First-principles data

Calculations on the tin zinc selenide SnZnSe2 (P4mm) with rev-vdW-DF2 yield a cell volume per atom of 25.3 Å³ per atom.

With r²SCAN, we obtain for MnPt5Ni6 (P4/mmm) a unit cell dimension a of 2.717 Å, a lattice constant c of 21.13 Å, a calculated density of 14.72 g cm⁻³, an average nearest-neighbour interatomic distance of 2.594 Å, a smallest first-neighbour distance of platinum of 2.607 Å and a longest center-to-vertex distance in the Pt coordination polyhedron of 2.717 Å.

Calculations on rock-salt MgSe with PBEsol yield a cell volume per atom of 20.3 Å³ per atom.

With WC, we obtain for the hafnium tantalum niobium nitride HfTa2NbN4 (Cmmm) (at p = 3 GPa) an electronic DOS in a window of about ±0.2 eV centered on the Fermi energy of 0.382 states/eV per atom.

Calculations on Cd2ZnSeTe2 (P3m1) with GW (G0W0 from PBE) yield a computed electronic band gap of 1.02 eV.

With r²SCAN, we obtain for Cu3VSe2S2 (Cmm2) (under biaxial strain of -2.4% in the (010) plane) a unit cell dimension a of 7.435 Å, a lattice parameter b of 8.029 Å, a lattice constant c of 5.344 Å, a calculated density of 4.826 g cm⁻³, an average nearest-neighbour interatomic distance of 2.259 Å and a smallest first-neighbour distance of selenium of 2.342 Å.

With r²SCAN, we obtain for a sheet of VReS4 an E_vac − E_CBM of 4.61 eV.

With LDA, we obtain for cubic BaSnO3 a cell volume per atom of 13.7 Å³ per atom. When BaSnO3 (Pm-3m) is measured, the volume is 13.87 Å³/atom (diffraction).

Calculations on ordered WS1.75Se0.25 (P3m1) with PBE yield a mh* (harmonic average over directions) of 0.796 m₀.

Calculations on the barium calcium tungsten oxide Ba2CaWO6 (I4/m) with PBEsol yield a CBM effective mass of 0.81 m₀.

With PBEsol, we obtain for SiSn (F-43m) an E_form of 0.14 eV per atom.

With MACE-MPA-0 (machine-learned potential), we obtain for PdZnAl intermetallic (F-43m) a cell volume per atom of 17.5 Å³ per atom.

Calculations on the tungsten molybdenum vanadium sulfide W2MoVS8 (Pmm2) (under biaxial strain of -3% in the (010) plane) with optB88-vdW yield an electronic DOS in a window of about ±0.4 eV centered on the Fermi energy of 0.248 states/eV per atom.

With HSE06@PBE, we obtain for ordered W0.25Mo0.75S2 (Pmm2) ((010) plane strained biaxially by +1.5%, remaining dimensions unchanged) a computed smallest direct gap of 1.893 eV.

With PBE, we obtain for the aluminum niobium oxide AlNbO4 (P-4m2) (at p = 10 GPa) a lowest optical phonon frequency at Γ (imaginary shown as negative) of -55.20 cm-1.

Calculations on the silver lithium sulfide AgLiS (Cmcm) with PBEsol (remark: without LO-TO splitting) yield a highest optical phonon frequency at Γ of 409 cm-1.